Simulation summary

Crystal & Symmetry & Theory & Result & experiment \\
\hline
HgGdCsSe3 & Cmcm & B3LYP & μ_spin(Gd) 7.00 Bohr magnetons & - \\
GdScO3 (gadolinium scandate) & Pnma & BLYP & μ_spin(Gd) 6.79 Bohr magnetons & - \\
GdAs & Fm-3m & PBE0 & μ_spin(Gd) 7.04 Bohr magnetons & - \\
orthorhombic gadolinium aluminate & - & HSE06+D3 & μ_spin(Gd) 6.87 Bohr magnetons & ordered moment 6.1 μB (for Gd, below 0.83 of the Néel temperature, neutron diffraction) \\
double perovskite barium gadolinium niobate & I4/m & revPBE & μ_spin(Gd) 6.79 Bohr magnetons & - \\
GdFe3(BO3)4 (gadolinium iron borate) & R32 & r2SCAN+D4 & μ_spin(Gd) 6.90 Bohr magnetons; μ_spin(Fe) 3.94 Bohr magnetons & - \\
GdMnO3 & Pnma & optB86b-vdW & μ_spin(Gd) 6.77 Bohr magnetons; μ_spin(Mn) 3.24 Bohr magnetons & - \\
cubic Laves phase Pt2Gd & - & vdW-DF3-opt2 & μ_spin(Gd) 6.93 Bohr magnetons & - \\
cubic Laves phase Ir2Gd & - & HSE06 hybrid DFT & μ_spin(Gd) 7.13 Bohr magnetons & - \\
GdVO4 & I41/amd & optB86b-vdW & μ_spin(Gd) 6.82 Bohr magnetons & - \\
In3Gd & Pm-3m & r2SCAN meta-GGA & μ_spin(Gd) 7.22 Bohr magnetons & - \\
GdRh2Si2 & I4/mmm & rVV10 & μ_spin(Gd) 7.01 Bohr magnetons & - \\
GdB6 (gadolinium hexaboride) & Pm-3m & r2SCAN+D4 & μ_spin(Gd) 6.97 Bohr magnetons & ordered moment 6.9 μB (for Gd, by neutron diffraction) \\
GdAl2 & Fd-3m & vdW-DF-cx & μ_spin(Gd) 7.15 Bohr magnetons & - \\
PtGd & Pnma & vdW-DF-cx & μ_spin(Gd) 6.96 Bohr magnetons & - \\
GdNO5H2 & P2_1 & BLYP & μ_spin(Gd) 6.84 Bohr magnetons & - \\